First-principles data

Within r2SCAN meta-GGA, Zr4GaGe3 (Pm) is found to have an elastic shear modulus of 75.6 GPa, an E of 190 GPa, a Poisson's coefficient ν of 0.26, a volumetric mass density of 7.18 g/cm3, a bulk modulus B of 130 GPa and an A^U of 0.62. Within r2SCAN+rVV10, C14H26N2O12Zn (P-1) is found to have an electron mass parallel to the a-axis of 1.9 m_0 and an effective electron mass at 11° to the [01−1] direction of 48 m_0. Within r2SCAN meta-GGA, Mg7Zn2Ga2 (C2/m) is found to have a Zn 3d partial density of states at the Fermi level per eV per Zn atom of 0.009, a Ga 4s partial density of states at the Fermi level per eV per Ga atom of 0.074 and a Ga 4p partial density of states at the Fermi level per eV per Ga atom of 0.51. BaRh4Bi12 (Im-3) was studied in r2SCAN+rVV10, where its optical absorption per unit volume of a small spherical particle in water between 400 and 700 nm equals 12 μm²/μm³ and its optical absorption per unit volume of a small spherical particle in water between 700 and 1350 nm equals 3.2 μm²/μm³. UIrS4 (P2/m) was studied in r2SCAN+rVV10, where its absolute local spin moment on U including SOC equals 1.07 μ_B. YbPd2Si (Pnma) was studied in r2SCAN meta-GGA, where its average volume per atom equals 17.4 Å³ per atom. In the lab, it shows a volume of 16.92 Å³/atom (298 K, diffraction). LaScS3 (Pnma) was studied in r2SCAN meta-GGA, where its B_0 equals 78 GPa. Within r2SCAN+U, CuMgPtO4 (Imma) is found to have an unsigned quadrupole coupling constant (QCC) of Mg of 4.13 MHz and a highest Mg NQR frequency of 1.23 MHz.